Calculated properties

orthorhombic HfTi3O8 [Immm, no. 71] by HSE → calculated minimum direct energy gap 3.722 eV
hexagonal Ti [P6/mmm, no. 191] by r²SCAN (remark: doubtful: it includes the strain energy of another functional's geometry) → E − E_hcp -16.18 meV/atom
hexagonal CrSe [P6_3/mmc, no. 194] by GGA-PBEsol (remark: not the ground state) → DOS within ~0.2 eV of EF 0.730 states/eV per atom, average vF 3.366 10⁵ m/s, near-EF spin polarization 43.89 %, maximum site-projected spin moment 3.082 Bohr magnetons; vs expt.: ordered moment 2.9 μB (powder, for Cr, in the basal plane, neutron diffraction)
trigonal GeBi3SbTe7 [P3m1, no. 156] by HSE06@PBE (remark: doubtful: the step to a band edge, which was taken from another method's bands, may not hold here) → calculated energy gap 0.6 eV